Task: estimate the PET-MAD-S 1.6 (machine-learned potential) result for Co2LiNaO4 (R-3m) (superlattice with 1/1 periodicity).
Answer: cell volume per atom 9 Å3/atom

Task: estimate the DFT-PBEsol result for hexagonal zinc telluride (P63mc) ((0001) biaxial strain, ε = -2.4%).
Answer: lattice strain Δd/d0 of the (0001) planes 1.360 %

Measurements on Zr2Ni (I4/mcm) at ambient pressure find a volume of 18.47 Å³/atom (diffraction).
Task: estimate the DFT (r2SCAN) result for Zr2Ni (I4/mcm) (at 1.5 GPa).
Answer: cell volume per atom 18 Å3/atom

Q: What does DFT-PBEsol give for ordered Sr0.5Ca0.5S (P4/mmm)?
A: The largest normal-mode wavenumber at the simulation cell's Brillouin-zone center is 251.5 cm^-1 and the excess enthalpy over a mechanical mixture of Fm-3m SrS and Fm-3m CaS is 30.02 meV/atom.

Task: estimate the hybrid DFT (HSE06) result for NiTiSi (F-43m) (under an applied pressure of 5 GPa).
Answer: computed direct band gap 1.791 eV

Task: estimate the HSE06@PBE result for elpasolite cesium sodium yttrium chloride.
Answer: computed band gap Eg 6.7 eV

Experimentally, unstrained TiN (Fm-3m) has a volume of 9.51 Å³/atom (diffraction).
Q: What does GFN1-xTB (tight binding) give for rock-salt titanium nitride (uniaxial strain ∥ [001]: +3.6%)?
A: The cell volume per atom is 9 Å3/atom.

As measured, NbN (Fm-3m) has an electron–phonon coupling constant of 0.906 (by McMillan's formula). As measured, NbN (fcc, Fm-3m) has a resistivity of 78 μΩ cm. As measured, NbN (phase not stated) has a resistivity of 78 μΩ cm.
Task: estimate the DFT (r2SCAN) result for delta′-NbN (P63/mmc).
Answer: basal-plane ρe-ph at room temperature 19.65 μΩ·cm, ρc (phonon-limited, 300 K) 15.68 μΩ·cm, total EPC strength λ 0.184 and electronic mean free path ℓ at room temperature 15.44 nm